Simulation summary

[r2SCAN+rVV10] AgNCO in P21/m, Re_{Ag} center, on 1 of 8 sublattice sites: theoretical width of the largest electronic gap close to EF = 1.408 eV, theoretical energy separation between the highest filled and lowest empty states = 1.408 eV
[DSH] MgZn2S3 in P31m, As_{S} center (next to 4 Zn), on 1 of 18 sublattice sites (remark: doubtful: the k-mesh, or the interpolation on it, may be too coarse): theoretical width of the largest electronic gap close to EF = 2.392 eV
[DD-r2SCANH] X1-Lu2SiO5, Ni_{Si} center, on 1 of 4 sublattice sites (remark: doubtful): theoretical width of the largest electronic gap close to EF = 2.609 eV [observed: undoped Lu2SiO5 (C2/c): optical gap = 6.6 eV (8 K)]
[DFT (PBEsol)] Na2Li2NpO5 in Cm: theoretical width of the largest electronic gap close to EF = 1.342 eV, theoretical energy separation between the highest filled and lowest empty states = 0.701 eV
[DFT (PBEsol)] K2As3 in Fmmm: theoretical width of the largest electronic gap close to EF = 0.328 eV, theoretical energy separation between the highest filled and lowest empty states = 0.328 eV
[DFT (PBEsol)] HfZrSn2Se8 in P3m1, S_{Se} center (site 7 of 8), on 1 of 32 sublattice sites: theoretical width of the largest electronic gap close to EF = 0.306 eV, theoretical energy separation between the highest filled and lowest empty states = 0.306 eV
[HSE06 hybrid DFT] NaHgBiF6 in P3, neutral F vacancy (next to 2 Bi, 8 F, 1 Hg and 1 Na), 27-atom cell: theoretical width of the largest electronic gap close to EF = 2.341 eV, theoretical energy separation between the highest filled and lowest empty states = 1.302 eV, total magnetic moment per cell = 1 μ_B, highest spin magnetic moment among all atomic sites = 0.346 μ_B
[DD-r2SCANH] chalcopyrite AgInTe2, Fe_{In} center, on 1 of 10 sublattice sites: theoretical width of the largest electronic gap close to EF = 1.197 eV, theoretical energy separation between the highest filled and lowest empty states = 1.197 eV, total magnetic moment per cell = 5 μ_B, highest spin magnetic moment among all atomic sites = 3.724 μ_B [observed: undoped AgInTe2 (I-42d): band gap = 0.96 eV]
[HISS] cubic SrTiO3 in Pm-3m: theoretical width of the largest electronic gap close to EF = 4.111 eV, theoretical energy separation between the highest filled and lowest empty states = 4.111 eV [observed: band gap = 3.2 eV (298 K)]
[r2SCAN+rVV10] SrTiF5 in C2/c: theoretical width of the largest electronic gap close to EF = 4.560 eV, theoretical energy separation between the highest filled and lowest empty states = 1.067 eV
[vdW-DF-cx] Hf5SSe9 in P3m1: theoretical width of the largest electronic gap close to EF = 0.494 eV, theoretical energy separation between the highest filled and lowest empty states = 0.494 eV
[r2SCAN meta-GGA] Ag2CO3 in P21/m, Mg substituting for Ag, 1 in 12: theoretical width of the largest electronic gap close to EF = 0.771 eV, theoretical energy separation between the highest filled and lowest empty states = 0.000 eV [observed: undoped Ag2CO3 (monoclinic, P21/m): band gap = 2.5 eV]
[HSE06 hybrid DFT] Zr3TiO8 in P-43m: theoretical width of the largest electronic gap close to EF = 5.228 eV, theoretical energy separation between the highest filled and lowest empty states = 5.228 eV
[r2SCAN50] Zn2GeTe4 in I-42m, neutral Te vacancy, 35-atom cell: theoretical width of the largest electronic gap close to EF = 3.390 eV, theoretical energy separation between the highest filled and lowest empty states = 3.390 eV
[r2SCAN+D3(BJ)] In3GaTe2Se2 in R3m: theoretical width of the largest electronic gap close to EF = 0.296 eV, theoretical energy separation between the highest filled and lowest empty states = 0.296 eV
[HSE06 hybrid DFT] Ba2TiO4 in P21/c, Ga substituting for Ti, 1 in 4: theoretical width of the largest electronic gap close to EF = 3.299 eV, theoretical energy separation between the highest filled and lowest empty states = 2.194 eV, total magnetic moment per cell = 1 μ_B, highest spin magnetic moment among all atomic sites = 0.718 μ_B